DFT results

At the rev-vdW-DF2 level, Al6N5As (R32) (at 4.5 GPa) shows a volume per atom of 12.8 Å3/atom.
According to PBE, CsRbCu2Hf2N4 (I-42m) (+0.5% biaxial strain in the (001) plane) has a volume per atom of 19.6 Å3/atom.
When MgF2 (P42/mnm) is measured, the volume is 10.73 Å³/atom (diffraction). At the PBEsol level, fluorite-type MgF2 (Fm-3m) shows a volume per atom of 10.0 Å3/atom.
At the PBE level, SnGeSi (P3m1) shows a volume per atom of 26.7 Å3/atom.
According to PBE, intermetallic PdIn$_{2}$Cu$_{3}$Sn$_{2}$ (Pm) has a volume per atom of 19.4 Å3/atom.
According to PBE, Ni3Cu3Sn2 (Pm) (-1.5% biaxial strain in the (001) plane) has a volume per atom of 13.5 Å3/atom.
According to r2SCAN, PbSnSSe (Amm2) (external pressure of 4 GPa) has a volume per atom of 24.6 Å3/atom.
Measurements on Ni2In (P63/mmc) at ambient pressure find a volume of 13.56 Å³/atom (diffraction). According to PBE, hexagonal Ni2In (P63/mmc) (at 2 GPa) has a volume per atom of 13.9 Å3/atom.
According to SevenNet-0 (machine-learned potential), HfTaC2 (R-3m) has a volume per atom of 11.8 Å3/atom.
At the PET-OMAD-S (machine-learned potential) level, TiNbC (titanium niobium carbide) (P3m1) (-1.5% (0001) biaxial strain) shows a volume per atom of 13.0 Å3/atom.
At the PET-MAD-S 1.6 (machine-learned potential) level, Ga$_{2}$AlN$_{3}$ (gallium aluminum nitride) (P3m1) (P3m1 configuration, 33% heteroatomic pairs) shows a volume per atom of 11.1 Å3/atom.
Experiment gives CuGaO2 (R-3m) a volume of 11.32 Å³/atom (diffraction). At the MACE-MPA-0 (machine-learned potential) level, 2H-CuGaO$_{2}$ shows a volume per atom of 11.5 Å3/atom.
At the PBE level, SrPbP (P-6m2) shows a volume per atom of 29.9 Å3/atom.
According to GFN1-xTB (tight binding), Ga3AlN4 (Cm) has a volume per atom of 12.8 Å3/atom.
As measured, ErGa3 (Pm-3m) at ambient pressure has a volume of 18.67 Å³/atom (diffraction). According to AM05+U, intermetallic ErGa$_{3}$ (Pm$\bar{3}$m) (external pressure of 10 GPa) has a volume per atom of 16.3 Å3/atom.
According to r²SCAN+rVV10, HfS$_{2}$ (hafnium sulfide) (P6$_{3}$mc) has a volume per atom of 22.5 Å3/atom.